Simulation summary

| formula | symmetry | system | functional | calculated bandgap energy [eV] | observed |
|---|---|---|---|---|---|
| monoclinic C₆H₈N₂ | P2₁/c | at 1.5 GPa | DSH | 5.53 | - |
| trigonal Mg3 S2 Se4 Zn3 | P3m1 | - | r2SCAN | 2.38 | - |
| cubic Ti1 V15 | Pm3̄m | - | HSE06 | 0.00 | - |
| TaV2Rh3Ni6 | C2/m | +4.5% biaxial strain in the (100) plane, other dimensions held | HISS | 0.00 | - |
| SnGe6Se3Te4 | R3m | - | HSE06 | 0.40 | - |
| F1 I1 Pb1 | - | freestanding sheet, +2% uniaxial strain in its plane, at right angles to a shortest lattice vector | PBEsol | 2.19 | - |
| monoclinic Br7 S1 Ta3 | Cm | +1.5% uniaxial strain along [010] | rev-vdW-DF2 | 0.76 | - |
| monoclinic Ni3 S1 | C2/m | at 5 GPa | SOGGA | 0.00 | - |
| naphthalene (C₁₀H₈) | - | - | HSE06+D3(BJ) | 3.89 | band gap = 5.0 eV (lower end of the quoted range of measured gaps) |
| trigonal C2 Hf2 Ti1 W3 | P3m1 | - | BLYP | 0.00 | - |
| tetragonal Co4 Fe3 Ni1 | P4̄m2 | at 3 GPa | PBEsol | 0.00 | - |
| trigonal Pb1 Se6 Zn5 | P3m1 | - | r2SCAN+D3(BJ) | 0.74 | - |
| tetragonal La3 O7 Pt2 | I4/mmm | - | PBEsol | 0.00 | - |
| orthorhombic Co1 S5 Ta1 | Cmcm | - | HSE03 | 0.00 | - |
| Cd3MgSe4 | R3m | - | HSE06 | 1.81 | - |
| monoclinic Cd1 Li2 S2 Se2 Si1 | Cc | +1.5% biaxial strain in the (001) plane | vdW-DF-C09 | 1.86 | - |
| trigonal Cd3 Mg3 S1 Se5 | P3m1 | - | SCAN | 1.51 | - |
| monoclinic Al2 Co1 Cu6 Ru3 | Cm | +4.5% uniaxial strain along [010] | HSE06 | 0.00 | - |
| orthorhombic Fe2 Mn1 Si3 | Cmmm | - | HSE06 | 0.00 | - |
| triclinic C₄H₅BrN₂O | P1̄ | at 2 GPa | HISS | 5.26 | - |
| rhombohedral In4 N1 P1 Sb2 | R3m | +3% biaxial strain in the (0001) plane | PBEsol | 0.00 | - |
| NpSn3 | Pm-3m | - | HISS | 0.00 | band gap = 0 eV (a metal, no gap) |
| cubic Ir7 Si6 Y4 | Im3̄m | - | r2SCAN | 0.00 | - |
| CaYZn2Ga2 | P-3m1 | +2% biaxial strain in the (0001) plane, other dimensions held | r2SCAN | 0.00 | - |
| triclinic As2 Ga3 In3 N3 P1 | P1 | - | HSE06 | 0.00 | - |
| SnPb5S2Se4 | C2/m | - | ωB97X | 4.46 | - |
| orthorhombic Au3 In2 Pd3 | Pmmm | - | HSE06 | 0.00 | - |
| Mn2Hf2CSi2 | I4/mmm | spins alternating (001) planes | LDA | 0.00 | - |
| NiCr2TiO6 | R3 | - | PBEsol+DMFT | 2.48 | - |
| trigonal Cr1 Mo2 O8 | P3̄m1 | - | HSE12s | 0.00 | - |
| orthorhombic Mg1 N5 Zr4 | Immm | - | PBEsol | 0.00 | - |
| rhombohedral ordered Zr₀.₇₅Ti₀.₂₅Se₂ | R3̄m | at 1 GPa | LDA | 0.00 | - |